nickeline (NiAs) (P63/mmc), +0.75% biaxial strain in the (0001) plane; r2SCAN; lowest zone-center optical phonon frequency (negative if imaginary): 107.0 cm-1
C7H9NO2S (P1), at 2 GPa; HSE06+D3; lattice parameter along the a axis: 4.841 Å; lattice constant b: 8.000 Å; c: 9.487 Å; crystal density: 1.649 g/cm³; mean distance to the closest neighbouring atom: 1.155 Å; shortest O–X distance (X in the first shell): 1.425 Å; vs experiment: C7H9NO2S (P1): a = 5.156, b = 8.325, c = 9.858 Å (single crystal, 295 K, single-crystal X-ray diffraction, on the paper's own axes)
Eu3HgSTe3 (R3m), +3% biaxial strain in the (11-20) plane, other dimensions held; PBEsol; density of electronic states g(E) within roughly 0.2 eV on either side of the Fermi level: 2.194 states/eV per atom; degree of spin polarisation around EF: 91.96 %; largest on-site spin moment: 6.807 Bohr magnetons; E_strain: 15.29 meV per atom; mean in-plane stress (negative in compression): 2.540 GPa
Al5 Cu3 Ir1 Pt1 (P4mm); MACE-MPA-0 (machine-learned potential) (remark: without LO-TO splitting); top zone-centre optical mode: 347 cm-1
Cu3 Ti1 (Fm-3m); EAM (force field); lowest zone-center optical phonon frequency (negative if imaginary): 172.6 cm-1
C3 Co1 S6 Ta6 (C2/m); HSE06; magnetization M: 0.11 μB per atom
Ag3 Bi2 Cu3 Sn2 (Pm); r2SCAN+SOC (remark: doubtful); density of electronic states g(E) within roughly 0.2 eV on either side of the Fermi level: 0.378 states/eV per atom
Fe3Pd (Immm); EAM (force field); atomic volume: 12.3 Å^3/atom; vs experiment: Fe3Pd (Pm-3m): volume 13.91 Å³/atom (diffraction)
Ag1 Cu1 O4 Sc2 (P-6m2); r2SCAN; polycrystalline shear modulus in the Voigt-Reuss-Hill approximation: 42.64 GPa; Young's modulus (Voigt–Reuss–Hill average): 116.3 GPa; elastic stiffness constant C11: 219.0 GPa; elastic stiffness constant C12: 70.41 GPa; elastic stiffness constant C13: 93.93 GPa
Ge2 O8 Ti1 Zr1 (I-4), biaxially strained by +1.2% in the (001) plane; r2SCAN; calculated smallest direct gap: 2.943 eV
Pt2CoAl4 (P4/mmm); PBEsol; magnetization M: 0.16 μB per atom
Cl6 Cs1 Ge1 Sb1 (P312); r2SCAN; calculated smallest direct gap: 3.422 eV
Au1 Rh1 S2 (P2/c); PET-OMat-S (machine-learned potential); atomic volume: 18.8 Å^3/atom
Co1 Fe3 Hf4 (Pmmm); LDA (remark: doubtful); ΔHf: -0.41 eV per atom
Fe2 Mg1 O9 Sr3 (P-3m1), biaxially strained by -1.5% in the (0001) plane; r2SCAN; magnetization M: 0.00 μB per atom
Hf1 Se2 Sn1 Te2 (Pm), (001)-plane biaxial strain: -3%, cell clamped out of plane; LDA; density of electronic states g(E) within roughly 0.4 eV on either side of the Fermi level: 0.312 states/eV per atom
In5Te6 (C2/m); PBEsol; atomic volume: 29.9 Å^3/atom
Ba2CoCuN2 (Pmmm), on the lattice of Ca2CoCuN2; PBEsol+DMFT; long-time d-shell moment in the paramagnet (maximum over sites): 1.601 Bohr magnetons; largest instantaneous d-shell magnetic moment: 1.888 Bohr magnetons
Na2IrF6 (P-31m), at 5 GPa; LDA (remark: doubtful: it relaxed to a cell whose proportions differ from the given one's by over 8%); magnetization M: 0.10 μB per atom
B1 Cu2 Se4 Tl1 (Ama2); PET-OMat-S (machine-learned potential) (remark: without LO-TO splitting); top zone-centre optical mode: 538 cm-1
C22H12S4 (P-1); r2SCAN+D3(BJ); atomic volume: 10.7 Å^3/atom; vs experiment: volume 10.92 Å³/atom (93 K, diffraction)
Hf5Zr3Pt2Cu2 (Cm), at 4.5 GPa; PBEsol; atomic volume: 18.3 Å^3/atom
As2 O8 Pb1 Ti1 (C2/m), biaxially strained by +4.5% in the (010) plane; PBEsol (remark: doubtful); hole effective mass mh* harmonically averaged over directions: 2.163 m0
Co2 Hf1 Ni1 O6 (R3), biaxially strained by +2.4% in the (0001) plane; PBEsol (remark: doubtful); hole effective mass mh* harmonically averaged over directions: 4.739 m0; largest on-site spin moment: 1.457 Bohr magnetons; E_strain: 10.13 meV per atom